| Crystal | Symmetry | Case | lab value | Functional | Remark | Volume [Å³ per atom] |
|---|---|---|---|---|---|---|
| ZnMg<sub>6</sub>O<sub>7</sub> | R-3m | ε_[11-20] = +2%, uniaxial | - | r2SCAN | - | 9.5 |
| HgCd<sub>2</sub>S<sub>3</sub> | I-4m2 | - | - | r2SCAN | - | 25.7 |
| L12 Fe<sub>3</sub>Ge | - | ε_[110] = -1.5%, uniaxial | unstrained Fe3Ge (P63/mmc): volume 12.21 Å³/atom (diffraction) | r2SCAN | doubtful | 12.3 |
| delafossite CuAlO2 | R-3m | - | volume 10.04 Å³/atom (diffraction) | PBEsol | - | 9.9 |
| In<sub>2</sub>CaSbP | P6<sub>3</sub>mc | - | - | PBE | - | 29.0 |
| CSi5 | P3m1 | - | - | PBE | - | 17.0 |
| caesium telluride (Cs<sub>2</sub>Te) | P6<sub>3</sub>/mmc | - | - | PBEsol | - | 46.0 |
| ordered Al<sub>0.25</sub>Ga<sub>0.75</sub>N | Imm2 | - | - | GFN1-xTB (tight binding) | doubtful: it relaxed to a cell whose proportions differ from the given one's by over 8% | 13.2 |
| lithium iron silicate (Li<sub>2</sub>FeSiO<sub>4</sub>) | Pmn2<sub>1</sub> | - | volume 10.44 Å³/atom (diffraction) | PBE+U | - | 10.7 |
| Ge<sub>2</sub>Si<sub>3</sub>C<sub>3</sub>Sn<sub>2</sub> | R3m | (0001) in-plane biaxial strain of +1% | - | PBEsol | - | 16.9 |
| AgYAs<sub>2</sub> | P4/nmm | - | - | PBE | - | 20.7 |
| ordered Na<sub>0.5</sub>Li<sub>0.5</sub>Ta<sub>0.5</sub>Nb<sub>0.5</sub>O<sub>3</sub> | R3 | (0001) in-plane biaxial strain of +1.5% | - | vdW-DF-cx | - | 11.7 |